- CuCdSSe [#160]: GGA-PBEsol DOS within ~0.4 eV of E_F 0.533 states/eV per atom
- CsPbCl2Br [P4/mmm]: GGA-PBE lowest optical phonon frequency at Γ (imaginary shown as negative) -26.35 1/cm
- W2S3Se [#156], -2.4% biaxial strain in the (0001) plane: PBE+D3(BJ) (remark: without LO-TO splitting) ω_max(Γ) 441 1/cm
- AlScN2 [#59]: MS2 V/N 9.9 A^3/atom
- NbHfO4 [#4]: r²SCAN (remark: doubtful: it includes the strain energy of another functional's geometry) formation energy -3.27 eV per atom
- ferroelectric TaLiO3 [#161], -4.5% biaxial strain in the (0001) plane, other dimensions held: GGA-PBEsol mean NN distance 1.901 angstrom, shortest bond length from Li to its first coordination sphere 1.910 angstrom, longest Li bond length in the first coordination shell 2.161 angstrom
- Ga3PSb2 [#119]: WC V/N 25.7 A^3/atom
- GdFeO3-type VLaO3, spins ferromagnetic: GGA-PBE (remark: doubtful) max. atomic spin moment m_s 1.759 Bohr magnetons; vs lab value: VLaO3 (distorted perovskite, Pnma): ordered moment 1.3 μB (for V, neutron scattering)
- Sn3Si4Ge7 [#160]: PET-MAD-S 1.6 (machine-learned potential) shear modulus (VRH average) 35.38 GPa, Hill Young's modulus E_H 89.62 GPa, elastic stiffness coefficient c11 115.0 GPa, elastic stiffness coefficient c12 40.94 GPa, elastic stiffness coefficient c13 33.40 GPa, elastic stiffness coefficient c33 130.6 GPa
- SnFeCu2 [#38]: GGA-PBE Fermi-level density of states 0.589 states/eV per atom, spin polarization near E_F -34.53 %, max. atomic spin moment m_s 2.365 Bohr magnetons
- CdI2, two-dimensional (2D) nanosheet: GGA-PBE a 4.326 angstrom, mean NN distance 3.032 angstrom, z_max − z_min of the atomic positions 3.437 angstrom
- Hg4Te3Se [#215]: GGA-PBEsol V/N 33.2 A^3/atom